formula & symmetry & case & method & remark & cell volume per atom [A^3/atom] & measured \\
\hline
Br2 O1 Os1 & No. 71 & - & r2SCAN+D3(BJ) & - & 20.9 & - \\
Ag2 Na1 Rb1 Te2 & No. 164 & - & B1WC & - & 28.7 & - \\
Co4 P4 S3 Se1 & No. 146 & - & optPBE-vdW & - & 13.9 & - \\
AlInSe4 & C2/m & - & PET-OMat-S+D3(BJ) (machine-learned potential) & - & 23.9 & - \\
SnSiGe2 & Pmm2 & -0.8% uniaxial strain along [100] & HSE06 hybrid DFT & - & 24.8 & - \\
Zn3AgCu2 & P4/mmm & - & HISS+SOC & doubtful: it relaxed to a cell whose proportions differ from the given one's by over 8% & 13.9 & - \\
Al1 H1 P1 Rb1 & No. 186 & -3% biaxial strain in the (0001) plane & PET-OMAD-S (machine-learned potential) & - & 20.5 & - \\
Be1 Cd2 Se1 Te2 & No. 44 & - & DFT (PBEsol) & - & 27.7 & - \\
B2 CoHf & Pm-3m & - & r2SCAN meta-GGA & - & 15.9 & volume = 15.84 Å³/atom (diffraction) \\
Ag2CdI4 & I-42m & -1.2% biaxial strain in the (100) plane & HISS & - & 38.9 & - \\
Ca2 S3 Sn1 & No. 164 & - & PET-MAD-S 1.6 (machine-learned potential) & - & 23.9 & - \\
Au1 Pd1 Ti1 & No. 107 & -1.5% biaxial strain in the (110) plane & DFT (PBEsol) & - & 15.3 & - \\
Cd1 Cu2 S1 Sn1 Te3 & No. 8 & at 2 GPa & MACE-MPA-0 (machine-learned potential) & - & 27.5 & - \\
Au1 Ba1 Bi1 Sr1 & No. 216 & - & DFT-LDA & - & 31.3 & - \\
Ge2 S2 Se4 Sn1 & No. 156 & - & rev-vdW-DF2 & - & 23.3 & - \\
Hf2 S1 Se5 Zr1 & No. 8 & +1% biaxial strain in the (001) plane & MACE-MPA-0+D3(BJ) (machine-learned potential) & - & 24.0 & - \\